Calculated properties

Compound; Space group; Case; Theory; Remark; Result; measured
Ge3SSeTe; Cm; (010) surface, 6.0 Å film; GGA-PBE; -; ionization potential 5.02 eV; -
MgCdZnS3; Cmc2_1; -; SevenNet-l3i5 (machine-learned potential); -; volume 23.1 Å³/atom; -
ordered Ta0.5Nb0.5P; Pc; (010) slab, t_film = 14.1 Å; r²SCAN; -; ionization potential 3.89 eV; -
NiFe; R-3m; -; GGA-PBEsol; -; "density of states within about 0.2 eV of the Fermi level 0.894 states/eV per atom; mean Fermi velocity 3.536 10⁵ m/s; spin polarisation near the Fermi level -48.02 %; largest spin moment on one atom 2.431 μB"; Fe0.5Ni0.5 (alloy, Fm-3m): ordered moment 2.6 μB (for Fe, neutron diffraction and magnetometry)
TiMoN2; P-3m1; neutral Ti(Mo), supercell of 36 atoms; r²SCAN; -; density of states within about 0.4 eV of the Fermi level 0.409 states/eV per atom; -
Co; I4/mmm; at a (001) biaxial strain of +2.4%; GGA-PBE; -; "density of states within about 0.4 eV of the Fermi level 1.148 states/eV per atom; spin polarisation near the Fermi level -72.78 %; largest spin moment on one atom 1.765 μB"; unstrained Co (P63/mmc): ordered moment 1.71 μB (powder, for Co)
L11 NiCu; R-3m; -; GGA-PBEsol; doubtful; magnetic moment 0.07 μB/atom; -
ordered Sn0.5GeSi1.5N4; Pm; Hf(Si) (site 1 of 3), 1 in every 6 substituted; r²SCAN; -; "lattice constant a 8.093 Å; lattice constant b 3.111 Å; lattice constant c 8.007 Å; mean distance from the doped site to its 4 nearest neighbours 2.009 Å; change in volume per atom 5.004 %"; -
c-BAs; -; -; DFT-LDA; -; theoretical band gap 1.11 eV; band gap 1.82 eV (cubic (zinc blende), single crystal, 300 K, UV-visible absorption)
NbWMo2S8; P-6m2; -; optB88-vdW; -; density of states within about 0.4 eV of the Fermi level 0.197 states/eV per atom; -
orthorhombic YBa2Cu3O7; -; neutral V(Ba), 26-atom cell, μi = μi(pure element); MACE-MPA-0 (machine-learned potential); -; formation energy 7.07 eV; -
K4IrO4; I4/m; neutral O vacancy, 36-atom cell; DFT-LDA; -; "net spin moment of the cell 8 μB; largest spin moment on one atom 1.409 μB"; -
AlTaO4; I4_1md; -; HSE06@PBE; -; "theoretical widest gap near the Fermi level 4.569 eV; theoretical gap between filled and empty levels 4.569 eV"; -
ordered Hg0.5Zn0.5S0.5Se0.5; P3m1; (11-20) slab, t_film = 8.1 Å; RPBE; -; theoretical smallest direct gap 1.701 eV; -
Sn3STe2; P-3m1; Bi(Sn) (next to 6 Te), 1 in every 12 substituted; GGA-PBE; -; "lattice constant a 4.419 Å; lattice constant c 10.73 Å; mean distance from the doped site to its 6 nearest neighbours 3.198 Å; change in volume per atom 0.952 %"; -
InGaAlP3; P3m1; (11-20) slab, t_film = 7.9 Å; MS2; -; electron affinity 4.11 eV; -
NiPd; R-3m; (11-20) slab, t_film = 3.9 Å; DFT-LDA; -; magnetic moment 0.58 μB/atom; -
ordered Pd6ZrGe0.5Si1.5; P-6; -; GGA-PBE; doubtful: the cell and its end members may not have kept one structure; energy of mixing from Pd4GeSi and Pd4ZrSi in the P-6 structure -2.916 meV/atom; -
2H-WTe2; -; atomically thin sheet, 3L; rev-vdW-DF2; -; "mean distance to the nearest neighbour 2.736 Å; height between the outermost atoms 17.73 Å"; -
TiGeSi; F222; (110) slab, t_film = 8.5 Å; GGA-PBE; -; density of states within about 0.2 eV of the Fermi level 0.576 states/eV per atom; -
ordered Si0.75Ge0.25O2; P3m1; -; MACE-MPA-0+D3(BJ) (machine-learned potential); doubtful: the cell and its end members may not have kept one structure; energy of mixing from SiO2 and GeO2 in the P63/mmc structure 10.00 meV/atom; -
ordered Ge0.5Si2.5N4; Pm; -; GGA-PBE; -; "theoretical widest gap near the Fermi level 3.931 eV; theoretical gap between filled and empty levels 3.931 eV"; -
ordered Sn0.5Si0.5O2; P2_1; -; HSE06@PBE; -; "theoretical widest gap near the Fermi level 4.649 eV; theoretical gap between filled and empty levels 4.649 eV"; -
Ag2PbSnSe4; C2; -; GGA-PBEsol; -; theoretical band gap 0.43 eV; -
In3GaAl2Sb6; P-4m2; -; GGA-PBEsol; -; "lattice constant a 4.488 Å; lattice constant c 18.89 Å"; -
ordered InSb0.5As0.5; P-4m2; Sn(In), 1 in every 16 substituted; PW91; doubtful: it includes the strain energy of another functional's geometry; substitution energy 0.35 eV; -
Rh; Fm-3m; (111) slab, t_film = 4.4 Å; MEAM (force field); -; surface energy 2.60 J/m2; -
NiZrP2; P4/nmm; -; GGA-PBE; -; formation energy -0.98 eV/atom; -
ThOSe; P4/nmm; neutral V(O), 24-atom cell, μi = μi(pure element); GGA-PBEsol; -; formation energy 6.06 eV; -
chalcopyrite AgGaS2; I-42d; -; GGA-PBE; -; theoretical smallest direct gap 0.916 eV; band gap 2.6 eV (chalcopyrite, direct, approximate)
CsKS; F-43m; -; GGA-PBEsol; -; theoretical smallest direct gap 2.614 eV; -
Ga2AlP2Sb; P3m1; Sn(P) (next to 1 Al and 3 Ga), 1 in every 8 substituted; r²SCAN; doubtful: it includes the strain energy of another functional's geometry; substitution energy 1.71 eV; -